{"formula": "orthorhombic FeMn", "sg": "Imma", "xc": "r2SCAN", "remark": "metallic, and in good metals electrons carry most of the heat", "K/G": 1.63, "speed of longitudinal sound waves [km/s]": 5.41, "transverse sound velocity [km/s]": 3.14, "vm [km/s]": 3.49, "Debye temperature TD [K]": 443, "κph,min [W/mK]": 1.2}
{"formula": "orthorhombic Ce3LaO4Se3", "sg": "Amm2", "xc": "r2SCAN", "V/N [A^3/atom]": 20.6}
{"formula": "hexagonal GaCuSr", "sg": "P-62m", "xc": "r2SCAN", "Sr 4d contribution to N(EF) in states per eV per Sr atom": 0.59, "Cu 3d contribution to N(EF) in states per eV per Cu atom": 0.094, "Ga 4s contribution to N(EF) in states per eV per Ga atom": 0.043, "Ga 4p contribution to N(EF) in states per eV per Ga atom": 0.57}
{"formula": "tetragonal InRh5Sr2B2", "sg": "P4/mbm", "xc": "r2SCAN", "reflectance at a wavelength of 450 nm [%]": 39, "reflectance at a wavelength of 550 nm [%]": 45, "reflectance at a wavelength of 633 nm [%]": 47, "reflectance at a wavelength of 650 nm [%]": 48}
{"formula": "hexagonal Nb4SiC2P", "sg": "P-6m2", "xc": "r2SCAN", "formation enthalpy [eV atom⁻¹]": -0.75}
{"formula": "tetragonal MnNb4Si", "sg": "P4/mcc", "xc": "r2SCAN", "Mn–Mn nearest-neighbor distance [Å]": 2.55, "Si–Si nearest-neighbor distance [Å]": 2.55, "shortest Nb–Mn bond length [Å]": 2.65}
{"formula": "trigonal CeLi3Sb2", "sg": "P-3m1", "xc": "r2SCAN", "E_hull [meV atom⁻¹]": 0.0, "crystal binding energy relative to isolated atoms [eV atom⁻¹]": 3.30, "mass per unit volume [g/cm³]": 4.90, "energy of formation including the spin-orbit interaction [eV atom⁻¹]": -0.997}
{"formula": "orthorhombic Sn2Ni2TaSc", "sg": "Pmn21", "xc": "r2SCAN", "calculated band-gap energy [eV]": 0.41}
{"formula": "triclinic Tl6SeSF2", "sg": "P1", "xc": "r2SCAN+rVV10", "Vzz at the Se nucleus [×10²¹ V/m²]": -7.94, "EFG asymmetry parameter η at the Se site": 0.04, "Vzz at the S nucleus [×10²¹ V/m²]": 1.80, "EFG asymmetry parameter η at the S site": 0.67, "S quadrupolar coupling constant CQ (absolute value) [MHz]": 3.02, "max. NQR freq. (S) [MHz]": 1.62}
{"formula": "orthorhombic SnInMgY", "sg": "Pmmm", "xc": "r2SCAN", "Y 4d contribution to N(EF) in states per eV per Y atom": 0.65, "In 5s contribution to N(EF) in states per eV per In atom": 0.092, "In 5p contribution to N(EF) in states per eV per In atom": 0.35, "Sn 5s contribution to N(EF) in states per eV per Sn atom": 0.078, "Sn 5p contribution to N(EF) in states per eV per Sn atom": 0.29}
{"formula": "triclinic ordered Hf0.5Ti0.5O2", "sg": "P1", "xc": "r2SCAN", "E_hull [meV atom⁻¹]": 29, "crystal binding energy relative to isolated atoms [eV atom⁻¹]": 7.27, "mass per unit volume [g/cm³]": 7.18, "energy of formation including the spin-orbit interaction [eV atom⁻¹]": -3.533, "lab value": "HfTiO4 (Pbcn): density = 7.21 g/cm³; HfTiO4 (orthorhombic alpha-PbO2 type, disordered, Pbcn): formation enthalpy = -2034 kJ/mol (powder, 298 K, oxide-melt solution calorimetry with tabulated oxide enthalpies)"}
{"formula": "PbAlCl5", "sg": "C2/c", "xc": "r2SCAN+rVV10 shifted to the HSE06 gap", "589 nm index of refraction with vibration direction approximately normal to (100)": 1.78, "b-axis refractive index at 589 nm": 1.79, "index of refraction at 589 nm for light polarized 5° from the c-axis": 1.92}
{"formula": "LiBaCoF6", "sg": "P21/c", "xc": "r2SCAN+U", "hole effective mass along [010] [m_e]": 32, "hole band mass in a direction inclined at 2° to [100] [m_e]": 35}
{"formula": "monoclinic C9H6F3NOS", "sg": "P21", "xc": "HSE06", "calculated band-gap energy [eV]": 4.34}
{"formula": "orthorhombic Fe2MnCr", "sg": "Immm", "xc": "r2SCAN", "formation enthalpy [eV atom⁻¹]": 0.05}
{"formula": "hexagonal Zn2RhLa6", "sg": "P-62m", "xc": "r2SCAN", "V/N [A^3/atom]": 29.1}